DFT results

Crystal  Symmetry  Case  Method  Result  experiment
Cs6O2ClBr  Cmmm, No. 65  -  DFT-HSE06  calculated smallest direct gap 1.831 eV  -
1T-SiTe2  P-3m1  +1.2% uniaxial strain along [1-100]  r²SCAN+D3(BJ)  volume 27.9 Å³ per atom  -
HgGe2SnSe4  Cmmm, No. 65  -  PET-OMat-S (machine-learned potential)  lowest optical phonon at the zone centre (negative if imaginary) -118.3 cm⁻¹  -
ordered Cd0.75Hg0.25Te  Pc, No. 7  -  DFT-r2SCAN  volume 35.3 Å³ per atom  -
MoAu  Pm-3m, No. 221  -  DFT-PBEsol  calculated band gap 0.00 eV  -
Cr6O  P-31m, No. 162  -  DFT-PBEsol  bulk modulus 272 GPa  -
ScWO4  Cmmm  -  DFT-r2SCAN  density of states within about 0.2 eV of the Fermi level 0.274 states/eV per atom; shear modulus (Hill average) 93.70 GPa; Young's modulus (Hill average) 246.3 GPa; Poisson's ratio (Hill average) 0.314; longitudinal speed of sound in a polycrystal 7.031 km/s; transverse speed of sound in a polycrystal 3.659 km/s  -
Ag4TeO4S  P213  -  DFT-r2SCAN  lattice constant a 8.732 Å; density 6.535 g/cm³; mean distance to the nearest neighbour 1.987 Å; shortest distance from O to its first shell of neighbours 1.462 Å; longest distance from O to its first shell of neighbours 1.491 Å  a = 8.626 Å (powder X-ray diffraction)
AuZn5  F-43m, No. 216  -  AM05  volume 14.5 Å³ per atom  -
Ag2TiN2  P-3m1  -  r²SCAN+SOC  volume 12.5 Å³ per atom  -
Nb2MoNi  Fm-3m  on the lattice of Nb2MoRu  DFT-PBEsol  bulk modulus 188 GPa  -
BaMgSbH  P4/nmm, No. 129  -  SevenNet-0 (machine-learned potential)  volume 26.3 Å³ per atom  -
CoCuAl5  R3m, No. 160  -  PET-OMat-S (machine-learned potential)  lowest optical phonon at the zone centre (negative if imaginary) 61.78 cm⁻¹  -
Cs2LiMnH6  P-3m1, No. 164  -  r²SCAN+rVV10  magnetic moment 0.20 μB per atom  -
Cu2GeSe3  Fdd2, No. 43  -  vdW-DF-cx  density of states within about 0.4 eV of the Fermi level 0.178 states/eV per atom  -
InAsO4  C2221, No. 20  -  DFT-r2SCAN  electron effective mass 0.38 electron masses  -